With rSCAN, we obtain for rhombohedral NaYSTe (R3m, #160) a theoretical lowest direct bandgap of 2.497 eV.
Calculations on Ta2CrCo (Fm-3m) with r²SCAN yield a cell volume per atom of 14 Å³/atom.
Calculations on orthorhombic KHS (Cmcm, #63) with r²SCAN-L yield a theoretical lowest direct bandgap of 3.545 eV.
With r²SCAN, we obtain for trigonal TiWSi₃C₅ (P3m1, #156) (-2.4% [112̄0] uniaxial strain) a theoretical electronic band gap of 0.0 eV.
Calculations on Ca2PBr (R-3m) (on the lattice of Ca2PI) with GGA-PBEsol yield an average nearest-neighbor distance ⟨dNN⟩ of 2.963 Å and a ⟨d⟩ from the Br site to its 6 NNs of 3.303 Å.
With HSE, we obtain for tetragonal rubidium scandium oxide (RbScO₂) (I4̄2d, #122) a theoretical lowest direct bandgap of 4.989 eV.
With HISS, we obtain for Fe6AlGaGe4 (Immm) (remark: doubtful) a Fe₃GaGe₂–Fe₃AlGe₂ mixing energy (P6/mmm endmembers as reference) of -0.092 meV atom⁻¹.
In the lab, unstrained NbLiO3 (R-3) shows a highest zone-centre phonon of 738 cm⁻¹ (powder, Raman scattering). Calculations on ferroelectric NbLiO₃ (-0.5% (0001) biaxial strain) with r²SCAN (remark: without LO-TO splitting) yield a top zone-centre optical mode of 891 cm-1.
Calculations on Li2MgZnAs2 (P-4m2) with GAM yield a formation energy from the elements of -0.2 eV/atom.
With r²SCAN, we obtain for tetragonal InCuZnMgS₄ (I4̄, #82) a harmonic mean of the directional hole effective masses of 0.620 m₀, a highest Γ-point phonon frequency of the simulation cell of 352.8 cm-1 and a Mg₂CuInS₄–Zn₂CuInS₄ mixing energy (I4̄2m endmembers as reference) of 1.206 meV atom⁻¹.
With HSE, we obtain for tetragonal Ca-Zr-Ga compound CaZrGa (P4/nmm, #129) a cell volume per atom of 26 Å³/atom.
With GGA-PBEsol, we obtain for trigonal tin carbide (SnC) (P3m1, #156) (+0.8% (0001) biaxial strain) (remark: doubtful) an ε∞ (isotropic average) of 10.30 and a static refractive index n(0) averaged over directions of 3.210.